Computed values

rhombohedral Al4C3 (space group R-3m) by PW91 => volume 11.7 Å³/atom; vs observed: volume = 11.42 Å³/atom (diffraction)
Ga$_2$Al$_3$PSb$_4$ (space group R3m), +2% (0001) biaxial strain, out-of-plane dimension fixed by r2SCAN meta-GGA => calculated band gap 0.25 eV
Pb$_3$SeTe$_2$ (space group P-3m1), 1 GPa by r2SCAN meta-GGA => volume 32.1 Å³/atom
zinc metasilicate (space group R32) by MACE-MPA-0 (machine-learned potential) => bulk modulus 205 GPa; vs observed: ZnSiO3 (ilmenite): bulk modulus = 216 GPa (K' assumed 4, static compression XRD)
HgZnSeTe (space group P3m1) by Stillinger-Weber (force field) => elastic constant C44 20.05 GPa, Poisson's ratio (Hill average) 0.346, longitudinal speed of sound in a polycrystal 3.381 km/s, transverse speed of sound in a polycrystal 1.642 km/s, elastic Debye temperature 181.6 K
Al3GaSb2As2 (space group Fmm2), +1.6% biaxial strain in the (001) plane, other dimensions held by LAK => calculated smallest direct gap 1.081 eV
Pb$_2$SnNb$_3$O$_9$ (space group P-3m1), +1% strain applied along the [11-20] axis by PET-OMAD-S (machine-learned potential) => volume 13.2 Å³/atom
Bi$_2$Te$_2$Se (space group R-3m), -1.5% equibiaxial strain in (0001) by GFN1-xTB (tight binding) => volume 28.2 Å³/atom
Hf$_3$ZrC$_2$N$_2$ (space group Pm) by RPBE => density of states within about 0.2 eV of the Fermi level 0.245 states/eV per atom
GeTi$_3$O$_8$ (space group P2/m) by r2SCAN meta-GGA => hole mass (harmonic mean over directions) 1.931 m_e
FeCo$_3$PtNi$_3$ (space group P-4m2), +0.8% strain applied along the [001] axis by EAM (force field) => volume 11.4 Å³/atom
TiSi$_3$O$_8$ (space group Cmmm) by GGA-PBEsol => calculated band gap 1.75 eV
ordered GaP$_{0.2}$As$_{0.8}$ (space group I-4m2) by GGA-PBEsol (remark: doubtful: it includes the strain energy of another functional's geometry) => energy of formation -0.33 eV/atom
layered α-lithium aluminate, -2.4% equibiaxial strain in (0001) by SevenNet-l3i5 (machine-learned potential) => energy relative to the unstrained cell 14.44 meV/atom, mean in-plane stress, positive in tension -12.24 GPa
Ti$_2$MoAl (space group Fm-3m) by EAM (force field) (remark: without LO-TO splitting) => top optical phonon 268 cm-1
ReO3-type tungsten trioxide by GGA-PBE => volume 14.1 Å³/atom; vs observed: WO3 (P21/c): volume = 13.22 Å³/atom (diffraction)
Mg3Zn3SSe5 (space group Cm), +0.75% biaxial strain in the (001) plane by r2SCAN meta-GGA => calculated smallest direct gap 2.229 eV
Sc$_2$ZnSnO$_6$ (space group P-6m2), 8 GPa by PET-OMat-S (machine-learned potential) => volume 11.9 Å³/atom
ordered Zr$_{0.5}$Ti$_{0.5}$N (space group P4/mmm), -0.5% strain applied along the [001] axis by GGA-PBE => calculated band gap 0.00 eV
GePb2O6 (space group C2) by GGA-PBEsol => volume 13.2 Å³/atom
WPtS$_4$ (space group P2/m), 1 GPa by rVV10 => volume 19.3 Å³/atom
Au$_4$SnSb (space group R3), 6 GPa by r2SCAN meta-GGA => calculated band gap 0.00 eV
ordered PtGe$_{0.5}$Si$_{0.5}$ (space group Pmc2$_1$), +1.5% (001) biaxial strain, out-of-plane dimension fixed by MACE-MPA-0 (machine-learned potential) => energy relative to the unstrained cell 7.424 meV/atom, mean in-plane stress, positive in tension 4.669 GPa
lead chloride, free-standing 2D crystal by HSE06 hybrid DFT => electron affinity 3.87 eV
ZrTa4C5 (space group R-3m), at 10 GPa by GGA-PBE => density of states within about 0.2 eV of the Fermi level 0.272 states/eV per atom
ScLuO$_3$ (space group R32) by r²SCANh => calculated smallest direct gap 5.877 eV
ilmenite zinc metastannate, +2% equibiaxial strain in (0001) by PET-OMat-S (machine-learned potential) => energy relative to the unstrained cell 9.203 meV/atom, mean in-plane stress, positive in tension 6.162 GPa
MoS2, sheet, +0.8% biaxial strain in its plane by HSE06@PBE => calculated band gap 2.22 eV
HfTaCN (space group R3m) by SCAN (remark: doubtful: it includes the strain energy of another functional's geometry) => energy of formation -1.24 eV/atom
YScSi$_2$O$_7$ (space group C2) by DFT-LDA (remark: doubtful) => hole mass (harmonic mean over directions) 2.395 m_e
gallium arsenide (space group P6$_3$/mmc) by GFN1-xTB (tight binding) => shear modulus (Hill average) 15.54 GPa, Young's modulus (Hill average) 43.18 GPa, energy relative to the zinc blende structure 256.0 meV/atom; vs observed: GaAs (F-43m): Young's modulus = 117 GPa; GaAs (phase not stated): shear modulus = 46.6 GPa (isotropic average)
Hf$_5$CN$_4$ (space group C2/m), -0.5% strain applied along the [010] axis by GGA-PBE => density of states within about 0.2 eV of the Fermi level 0.279 states/eV per atom, energy relative to the unstrained cell 0.377 meV/atom, uniaxial stress, positive in tension -1.980 GPa